Computed values

Crystal	Symmetry	System	Method	Remark	Result	measured
(010) VTaO5 surface	No. 11	film 9.3 angstroms in thickness	hybrid DFT (HSE06)	-	electron affinity 4.79 eV	-
HfZr3O8	I-42m	-	DFT-PBEsol	-	calculated widest gap near the Fermi level 4.069 eV; calculated gap between filled and empty levels 4.069 eV	-
Na6AsPSe8	No. 81	-	revTPSS	doubtful: it includes the strain energy of another functional's geometry	energy of formation -0.79 eV per atom	-
(11-20) RuMo surface	No. 187	film 5.5 angstroms in thickness	r²SCAN+SOC	-	work function 4.36 eV	-
MnP	No. 62	-	DFT-PBEsol	-	net moment 0.62 μB per atom	saturation moment per atom = 0.6 μB (low-temperature saturation value)
Al3In3P5As	No. 156	neutral native arsenic interstitial, 36 atoms per supercell	DFT-PBEsol	-	largest shift of a host atom 1.264 Å	-
(010) Al2GaP2As surface	No. 44	film 11.8 angstroms in thickness	PBE+D3(BJ)	-	ionization potential 5.20 eV	-
C54-TiSi2	-	manganese atom occupying a titanium lattice site, 1 out of 12	DFT (r2SCAN)	-	density of states within about 0.4 eV of the Fermi level 0.325 states/eV per atom	-
AgCa	No. 63	-	DFT (LDA)	-	volume 24.7 Å³ per atom	volume = 27.22 Å³/atom (diffraction)
ordered InSe0.75S0.25	No. 12	freestanding sheet, 2 layers thick	r²SCAN+D3(BJ)	-	mean distance to the nearest neighbour 2.600 Å; height between the outermost atoms 13.72 Å; mean spacing of the layers 8.375 Å	-
(001) cubic ZrN surface	-	film 13.7 angstroms in thickness	DFT-PBEsol	-	surface energy 1.58 J/m²	-
CaCl2	Fm-3m	(110) surface, 7.0 Å film	rev-vdW-DF2	-	ionization potential 6.06 eV	-
(010) ordered Zr0.5Ti0.5Si surface	No. 26	film 5.2 angstroms in thickness	optB88-vdW	-	work function 4.23 eV	-
(001) rock salt YO surface	-	film 7.2 angstroms in thickness	DFT-PBE	-	density of states within about 0.2 eV of the Fermi level 0.436 states/eV per atom	-
ordered In0.8Ga0.2P0.4Sb0.6	No. 8	-	r²SCAN+rVV10	doubtful: the gap is so narrow that the bands may be inverted	hole mass (harmonic mean over directions) 0.058 m_e	-
ordered Cd0.5Hg0.5S0.5Se0.5	No. 160	neutral cadmium-on-mercury antisite defect, 28 atoms per supercell	HSEsol	-	calculated widest gap near the Fermi level 0.787 eV; calculated gap between filled and empty levels 0.787 eV	-
VS2	No. 164	freestanding sheet, 1 ML	r²SCAN+D3(BJ)	-	cleavage energy 0.50 J/m²	-
CsO2	No. 139	neutral native oxygen interstitial, Cs-rich chemical potentials, 24 atoms per supercell, biaxial ε∥ = -2% in (001)	DFT-PBEsol	-	defect formation energy 1.48 eV	-
zinc blende BiGa	-	cadmium atom occupying a gallium lattice site, 1 out of 16	DFT-PBEsol	-	substitution energy 0.22 eV	-
β-Si3N4	No. 176	neutral nitrogen-on-silicon antisite defect, 28-atom cell, N-rich growth conditions	DFT-PBE	-	defect formation energy 7.38 eV	-
BiSbTe3	-	neutral bismuth monovacancy in a sheet, 20-atom host supercell, chemical potentials taken from the elemental phases	PBE+D3(BJ)	doubtful: the cell, or its vacuum, may be too small for this result	defect formation energy 2.40 eV	-
SnGe6Si	P3m1	Al substituting for Sn, 1 in 4	DFT-PBE	doubtful: it includes the strain energy of another functional's geometry	substitution energy -0.33 eV	-
ordered InAs0.375P0.125Sb0.5	No. 156	-	PBE+D3(BJ)	doubtful: it includes the strain energy of another functional's geometry	energy of formation -0.08 eV per atom	-
α-PdBi2	No. 12	-	DFT-PBE	-	calculated band gap 0.00 eV	band gap = 0 eV (a metal, no gap)
YNi2Si2	I4/mmm	-	DFT-PBEsol	-	volume 14.6 Å³ per atom	volume = 14.97 Å³/atom (diffraction)
CoNi2Si6	Immm	(110) surface, 6.2 Å film	DFT-PBEsol	-	work function 4.94 eV	-
(10-10) delafossite InCuO2 surface	No. 166	film 3.8 angstroms in thickness	PBE+U	-	work function 4.88 eV	-
ZnSiO3	Cm	neutral O vacancy (site 4 of 6), 40-atom cell	DFT-PBE	doubtful: the cells may differ in a second way, such as a distortion that only some of them made, so their differences needn't come from the stated change	calculated widest gap near the Fermi level 1.351 eV; calculated gap between filled and empty levels 1.351 eV	-
HgPbTe2	No. 160	-	PET-OMat-S+D3(BJ) (machine-learned potential)	without LO-TO splitting	top optical phonon 136 cm⁻¹	-
CdP2	No. 33	neutral phosphorus monovacancy (site 1 of 2), 24-atom cell, P-rich growth conditions	SCAN	doubtful: it includes the strain energy of another functional's geometry	defect formation energy 2.31 eV	-
HfZr	R-3m	neutral Hf vacancy, 32-atom cell	DFT-PBE	-	density of states within about 0.4 eV of the Fermi level 1.364 states/eV per atom	-
(001) Au surface	-	film 12.2 angstroms in thickness	DFT (LDA)	doubtful: it includes the strain energy of another functional's geometry	surface energy 1.37 J/m²	Au (Fm-3m): mean surface energy = 1.4 J/m² (solid-vapor)